Computed values

Within r²SCAN+D3(BJ), InS [R3m, #160] is found to have a volume of 26.4 Å³ per atom. When InS (Pnnm) is measured, the volume is 23.29 Å³/atom (diffraction).

Within LDA, AuCo [P4/nmm, #129] is found to have a computed band gap of 0.00 eV.

InAlTe2 [C2/m] was studied in LDA, where its computed band gap equals 0.68 eV.

Ca2SrBaP2O [I4mm, #107] (uniaxially strained by -0.5% along [001]) was studied in PBEsol (remark: without LO-TO splitting), where its highest zone-center phonon equals 383 cm⁻¹.

Within rev-vdW-DF2, AgNa2AsSe4 [I-4, #82] is found to have a volume of 26.2 Å³ per atom.

Within LDA, CdSrBaAs2 [Cmc21, #36] is found to have a volume of 28.7 Å³ per atom.

Within HSE06, AuAg3Se2 [R32, #155] is found to have a computed band gap of 0.65 eV. In the lab, AuAg3Se2 (I4132) shows a band gap of 0.9 eV (powder, diffuse reflectance).

MoN2 [P63/mmc, #194] (pressurized to 5 GPa) was studied in MGGAC, where its computed smallest direct gap equals 1.286 eV.

Within SOGGA, BaPtAl6 [P4/mmm] is found to have a volume of 20.2 Å³ per atom.

Within PET-MAD-S 1.6 (machine-learned potential), YLiTe2 [P4/mmm, #123] is found to have a lowest optical phonon at the zone centre (negative if imaginary) of 45.83 cm⁻¹.

CaGeTe2 [R-3m, #166] (pressurized to 2 GPa) was studied in PBEsol, where its lowest optical phonon at the zone centre (negative if imaginary) equals 89.07 cm⁻¹, its mean electronic relative permittivity equals 14.07 and its long-wavelength refractive index (mean over directions) equals 3.751.

K3Lu3Se2S4 [C2/m] was studied in PBEsol, where its longitudinal speed of sound in a polycrystal equals 3.982 km/s, its transverse speed of sound in a polycrystal equals 2.305 km/s and its elastic Debye temperature equals 259.4 K.